Computed values

| compound | space group | case | method | remark | result | measured |
|---|---|---|---|---|---|---|
| NiLiRb2F6 | Fm-3m | NSP calculation | GGA-PBEsol | doubtful | density of states within about 0.4 eV of the Fermi level 0.512 states/eV per atom | - |
| AgSbTe | Pnma | - | SevenNet-l3i5 (machine-learned potential) | - | shear modulus (Hill average) 7.24 GPa; Young's modulus (Hill average) 20.06 GPa; Poisson's ratio (Hill average) 0.386; longitudinal speed of sound in a polycrystal 2.560 km/s; transverse speed of sound in a polycrystal 1.104 km/s; elastic Debye temperature 115.4 K | - |
| InCoMn2 | F-43m | (001) in-plane biaxial strain of +2.4% | GGA-PBEsol | doubtful | net magnetic moment 0.44 μB/atom | unstrained InCoMn2 (F-43m): saturation moment per atom 0.475 μB (polycrystal, 5 K, SQUID) |
| La4AgS7 | C2/m | -1.2% biaxial strain in the (010) plane | GGA-PBEsol | - | volume 23.8 Å³/atom | - |
| Sn3W2S2Se8 | P3m1 | - | HSE | doubtful: it includes the strain energy of another functional's geometry | formation energy -0.26 eV/atom | - |
| C4H5IN2O | P-1 | - | r²SCAN+D3(BJ) | doubtful | mean electron effective mass 1.45 m_e | - |
| Ga2Te2ClBr | Cm | - | vdW-DF-cx | doubtful: it includes the strain energy of another functional's geometry | formation energy -0.70 eV/atom | - |
| Sn3ZnTe4 | R-3m | - | HSE | - | computed band gap 0.00 eV | - |